First-principles data

| Formula | Space group | Case | Theory | Remark | Result | experimental value |
|---|---|---|---|---|---|---|
| BaRh3Cu2 | #191 | - | DFT-r2SCAN | - | elastic constant C33 211.0 GPa; elastic constant C44 62.21 GPa; Poisson's ratio (Hill average) 0.324; longitudinal speed of sound in a polycrystal 4.662 km/s; transverse speed of sound in a polycrystal 2.380 km/s; elastic Debye temperature 307.2 K | - |
| orthorhombic copper germanium selenide | #44 | +0.75% axial strain in the [010] direction | PET-OMat-S (machine-learned potential) | - | volume 22.4 Å³ per atom | unstrained Cu2GeSe3 (Cc): volume = 21.48 Å³/atom (293 K, diffraction) |
| Ta6WPd | #139 | - | DFT-r2SCAN | - | elastic constant C33 279.7 GPa; elastic constant C44 105.8 GPa; Poisson's ratio (Hill average) 0.332; longitudinal speed of sound in a polycrystal 4.502 km/s; transverse speed of sound in a polycrystal 2.260 km/s; elastic Debye temperature 291.8 K | - |
| C9H6AuClN3PS3 | #2 | P = 4 GPa | DFT (LDA) | - | hole mass (harmonic mean over directions) 1.618 m_e | - |
| ordered CdS0.25Se0.5Te0.25 | #38 | P = 8 GPa | evGW@r²SCAN | - | calculated band gap 1.45 eV | - |
| RaSrO4 | C2/m | at 12 GPa | DFT-HSE06 | - | volume 14.4 Å³ per atom | - |
| Ca3Au2Zn2Sb4 | #164 | (0001)-plane biaxial strain: -1.2% | DFT-HSE06 | - | density of states within about 0.4 eV of the Fermi level 0.103 states/eV per atom | - |
| calcium pyroniobate | #12 | - | rSCAN | doubtful | electron effective mass 2.40 electron masses | - |
| MnFe6Ge | #187 | +3.6% axial strain in the [11-20] direction | DFT-r2SCAN | - | lattice constant c 4.215 Å; density 7.898 g/cm³; mean distance to the nearest neighbour 2.484 Å; shortest distance from Mn to its first shell of neighbours 2.506 Å; longest distance from Mn to its first shell of neighbours 2.904 Å; mean transverse strain -3.857 % | - |
| D022 TaPd3 | I4/mmm | - | DFT-PBEsol | - | bulk modulus 240 GPa | - |
| ScPt2Zn | Fm-3m | - | DFT-PBEsol | - | density of states within about 0.2 eV of the Fermi level 0.540 states/eV per atom; mean Fermi velocity 6.584 10⁵ m/s | - |
| Pd4CuAu | #12 | - | PET-OMAD-S (machine-learned potential) | - | shear modulus (Hill average) 47.66 GPa; Young's modulus (Hill average) 131.5 GPa; Poisson's ratio (Hill average) 0.380; longitudinal speed of sound in a polycrystal 4.327 km/s; transverse speed of sound in a polycrystal 1.905 km/s; elastic Debye temperature 262.8 K | - |
| BaMn2F6 | #162 | - | DFT-PBEsol | - | elastic constant C44 28.23 GPa; largest spin moment on one atom 4.549 μB; magnetocrystalline anisotropy (positive for an easy axis) 0.003 meV/atom; magnetocrystalline anisotropy per volume (positive for an easy axis) 0.025 MJ/m³; orbital moment of the most magnetic element 0.000 μB; Poisson's ratio (Hill average) 0.362 | - |
| stibnite antimony trisulfide | #62 | +1.5% axial strain in the [001] direction | rev-vdW-DF2 | - | electron effective mass 0.44 electron masses | - |
| monoclinic aluminum niobate | #12 | +1.5% axial strain in the [010] direction | WC | - | electron effective mass 1.24 electron masses | - |
| RbCdCO3H | #187 | with the lattice vectors of KCdCO3H | r²SCAN+D3(BJ) | - | calculated smallest direct gap 1.933 eV | - |
| Ag2Ni5 | #139 | - | DFT-PBEsol | - | elastic constant C13 160.1 GPa; elastic constant C33 207.6 GPa; elastic constant C44 86.69 GPa; largest spin moment on one atom 0.636 μB; Poisson's ratio (Hill average) 0.345; longitudinal speed of sound in a polycrystal 5.148 km/s | - |
| BaSc2Te4O12 | #2 | - | DFT-r2SCAN | - | calculated smallest direct gap 4.001 eV | - |
| Nb6Sn2As | #189 | - | DFT-PBEsol | - | bulk modulus 170 GPa | - |
| RuPd3Ir2Si3 | Amm2 | - | DFT-HSE06 | - | density of states within about 0.4 eV of the Fermi level 0.426 states/eV per atom | - |
| SrMgAg5 | #119 | - | DFT-PBEsol | without LO-TO splitting | highest zone-center phonon 270 cm⁻¹ | - |
| Ca2LaPO6 | #14 | - | DFT-r2SCAN | - | density 4.697 g/cm³; mean distance to the nearest neighbour 1.922 Å; lattice constant a 5.466 Å; lattice constant b 5.684 Å; lattice constant c 9.533 Å; β of the conventional cell 124.3 ° | - |
| LiScHf2O6 | #146 | - | DFT-HSE06 | - | volume 11.7 Å³ per atom | - |
| ordered SrMn2Si1.5Ge0.5 | #38 | P = 8 GPa | BEEF-vdW | - | density of states within about 0.2 eV of the Fermi level 0.607 states/eV per atom; spin polarisation near the Fermi level -29.67 %; largest spin moment on one atom 1.984 μB | - |